DFT results

r2SCAN gives Ga substituting for Si in C40 TaSi2 (space group P6222) (16.7% Ga) a DOS near E_F (about ±0.4 eV) of 0.234 states/eV per atom.
SevenNet-0 (machine-learned potential) gives tetragonal Mo2W2Ta (space group I4/mmm, #139) a Hill shear modulus of 26.12 GPa, a Young's modulus (Voigt–Reuss–Hill average) of 75.66 GPa, a C11 of 295.3 GPa, a C12 of 229.1 GPa, a C13 of 215.3 GPa and a C33 of 283.2 GPa.
r2SCAN predicts that the (001) facet of rock-salt germanium carbide (space group Fm-3m, #225) (slab thickness = 15.2 Å) has a mean nearest-neighbour distance of 2.152 angstrom, a slab thickness between the outermost nuclei of 12.99 angstrom and a shortest interatomic contact of 2.127 angstrom.
SevenNet-l3i5 (machine-learned potential) predicts that orthorhombic BaZrO3 (barium zirconate) (space group Imma, #74) has an atomic volume of 15 Å³ per atom. Experiment gives BaZrO3 (Pm-3m) a volume of 14.73 Å³/atom (diffraction).
HSE06@PBE predicts that tetragonal ordered LuSi2Ta0.5Nb0.5O8 (space group P-4m2, #115) has a calculated max. energy gap near E_F of 4.790 eV and a calculated electronic gap between occupied and empty levels of 4.790 eV.
PBEsol gives the point defect v_Zn⁰ (site 2 of 3) in trigonal ordered Mg0.25Zn0.75O (space group P3m1, #156) (supercell size: 32 atoms) a mean outward NN displacement Δr around the defect of 0.187 angstrom and a max. displacement of host atoms of 0.345 angstrom.
r2SCAN predicts that the point defect v_Al⁰ (next to 1 N) in trigonal Al2Ga4N5P (space group P3m1, #156) (supercell size: 36 atoms) has a DOS near E_F (about ±0.4 eV) of 0.051 states/eV per atom.
RPBE gives orthorhombic ordered Zr0.5Ti0.5Si2 (space group F222, #22) a calculated electronic band gap of 0.0 eV.
PBEsol predicts that monoclinic Al4GaInN6 (space group Cm, #8) has a ΔE_f of -1.1 eV per atom.
PET-MAD-S 1.6 (machine-learned potential) predicts that rhombohedral ordered GaP0.2As0.8 (space group R3m, #160) has an atomic volume of 22 Å³ per atom.
r2SCAN+D3(BJ) gives the (001) facet of orthorhombic Bi2Ca (space group Cmcm, #63) (slab thickness = 6.8 Å) a workfunction of 4.0 eV.
PBE predicts that the (001) facet of cubic GeSb (germanium antimonide) (space group Fm-3m, #225) (slab thickness = 8.6 Å) has a DOS near E_F (about ±0.2 eV) of 0.499 states/eV per atom.